Pb3CdSn2Te6 (Amm2), biaxial ε∥ = -3%, (100) plane; revTPSS (remark: doubtful); mean density of states in a window of roughly ±0.4 eV centred on EF 0.104 states/eV per atom
C14 TiCr2 (P6_3/mmc); DFT (PBEsol); mean density of states in a window of roughly ±0.4 eV centred on EF 0.753 states/eV per atom
Ta5TiC3N3 (Imm2); AM05; mean density of states in a window of roughly ±0.4 eV centred on EF 0.441 states/eV per atom
Ti7NiSi8 (Pm); DFT (r2SCAN); mean density of states in a window of roughly ±0.4 eV centred on EF 0.531 states/eV per atom
YCo4B (P6/mmm); DFT (LDA); mean density of states in a window of roughly ±0.4 eV centred on EF 1.192 states/eV per atom; spin polarization near EF -43.09 %; maximum spin magnetic moment on a single atom 1.401 Bohr magnetons [expt.: ordered moment = 0.6 μB (powder, for Co, neutron diffraction)]
TaWMo2Se8 (Pmm2), +2.4% biaxial strain in the (010) plane; GFN1-xTB (tight binding); mean density of states in a window of roughly ±0.4 eV centred on EF 0.313 states/eV per atom; energy relative to the unstrained structure 11.57 meV per atom; average in-plane stress (tensile positive) 3.872 GPa
Pb3Hg3STe5 (Pmmm), fixed Pb3Sn3STe5 cell; DFT (r2SCAN) (remark: doubtful); mean density of states in a window of roughly ±0.4 eV centred on EF 0.331 states/eV per atom
Ti2B (Fd-3m), fixed Ti2C cell; DFT (PBEsol); mean density of states in a window of roughly ±0.4 eV centred on EF 0.896 states/eV per atom
RhCo3Ni4Al8 (P4/mmm); DFT (r2SCAN); mean density of states in a window of roughly ±0.4 eV centred on EF 0.498 states/eV per atom
HfTi4Se10 (P-3m1), +1.5% uniaxial strain along [1-100]; LDA (VWN); mean density of states in a window of roughly ±0.4 eV centred on EF 0.314 states/eV per atom
CsKWF6 (I-4m2); DFT (LDA) (remark: doubtful); mean density of states in a window of roughly ±0.4 eV centred on EF 0.844 states/eV per atom
Ti3VO8 (P-4m2); rSCAN (remark: doubtful); mean density of states in a window of roughly ±0.4 eV centred on EF 0.228 states/eV per atom; spin polarization near EF 98.65 %
Ru4Pt2NiAl7 (P4mm), at 6 GPa; DFT (r2SCAN); mean density of states in a window of roughly ±0.4 eV centred on EF 0.404 states/eV per atom
NiAs2 (nickel diarsenide) (Pa-3), fixed PtAs2 cell; DFT (PBE); mean density of states in a window of roughly ±0.4 eV centred on EF 0.414 states/eV per atom; Voigt–Reuss–Hill shear modulus 40.51 GPa; modulus of elasticity (Hill average) 97.97 GPa; elastic stiffness coefficient c11 141.9 GPa; elastic stiffness coefficient c12 13.28 GPa; elastic stiffness coefficient c44 29.46 GPa
Fe3NiB2 (Cmcm), biaxial ε∥ = -1%, (001) plane; DFT (r2SCAN); mean density of states in a window of roughly ±0.4 eV centred on EF 0.489 states/eV per atom; spin polarization near EF -37.64 %; maximum spin magnetic moment on a single atom 2.513 Bohr magnetons; energy relative to the unstrained structure 2.407 meV per atom; average in-plane stress (tensile positive) -4.572 GPa
Hf2ZrVO8 (Cmmm); DFT (PBEsol); mean density of states in a window of roughly ±0.4 eV centred on EF 0.309 states/eV per atom; spin polarization near EF 98.56 %; maximum spin magnetic moment on a single atom 0.976 Bohr magnetons
ZrTiNb4N6 (C2), biaxial ε∥ = -0.8%, (001) plane; DFT (r2SCAN); mean density of states in a window of roughly ±0.4 eV centred on EF 0.352 states/eV per atom; energy relative to the unstrained structure 2.040 meV per atom; average in-plane stress (tensile positive) -3.743 GPa
Ti2InCN2 (Cm), ε_[100] = +1%, uniaxial; DFT (PBE) (remark: doubtful: the average over energy may be far from the value at the Fermi level itself, and can even change the other way); mean density of states in a window of roughly ±0.4 eV centred on EF 0.293 states/eV per atom
Hf2CrN3 (P-3m1); DFT (PBE); mean density of states in a window of roughly ±0.4 eV centred on EF 0.351 states/eV per atom; spin polarization near EF 6.86 %; maximum spin magnetic moment on a single atom 2.434 Bohr magnetons
HfTi7Si8 (Fmmm), +3% biaxial strain in the (100) plane, other dimensions held; DFT (r2SCAN); mean density of states in a window of roughly ±0.4 eV centred on EF 0.567 states/eV per atom; energy relative to the unstrained structure 22.42 meV per atom; average in-plane stress (tensile positive) 7.834 GPa
Ni4Ag5Sn3 (P3m1); DFT (PBE); mean density of states in a window of roughly ±0.4 eV centred on EF 0.538 states/eV per atom
MgIn (Pm-3m); DFT (PBEsol); mean density of states in a window of roughly ±0.4 eV centred on EF 0.373 states/eV per atom
Chevrel-phase LiMo6Se8 (R-3), -1.5% biaxial strain in the (0001) plane; DFT (PBEsol); mean density of states in a window of roughly ±0.4 eV centred on EF 0.529 states/eV per atom; energy relative to the unstrained structure 2.654 meV per atom; average in-plane stress (tensile positive) -1.481 GPa
W2Mo2Se3Te5 (Pm), under +3.38% shear between [100] and [010]; PBE+D3(BJ); mean density of states in a window of roughly ±0.4 eV centred on EF 0.316 states/eV per atom; energy relative to the unstrained structure 4.565 meV per atom; stress in shear 1.881 GPa
Cr3MoO12 (P4mm); DFT (PBE); mean density of states in a window of roughly ±0.4 eV centred on EF 0.200 states/eV per atom
Nb2Mo2GeSi7 (P4mm); rev-vdW-DF2; mean density of states in a window of roughly ±0.4 eV centred on EF 0.267 states/eV per atom
Re3P (I-42m); DFT (LDA); mean density of states in a window of roughly ±0.4 eV centred on EF 0.609 states/eV per atom
Pt3Cd7 (Im-3m); DFT (r2SCAN); mean density of states in a window of roughly ±0.4 eV centred on EF 0.367 states/eV per atom
Sr3CrN3 (P6_3/m); DFT (PBE); mean density of states in a window of roughly ±0.4 eV centred on EF 0.271 states/eV per atom
In4B4As3Bi5 (Pmm2); DFT (PBEsol); mean density of states in a window of roughly ±0.4 eV centred on EF 0.377 states/eV per atom
Pt3CoSi4 (P2_1/m), biaxial ε∥ = +2%, (010) plane; DFT (LDA); mean density of states in a window of roughly ±0.4 eV centred on EF 0.266 states/eV per atom; energy relative to the unstrained structure 8.761 meV per atom; average in-plane stress (tensile positive) 4.705 GPa
Al8C3Si3 (Cm), +1% biaxial strain in the (001) plane; RPBE; mean density of states in a window of roughly ±0.4 eV centred on EF 0.187 states/eV per atom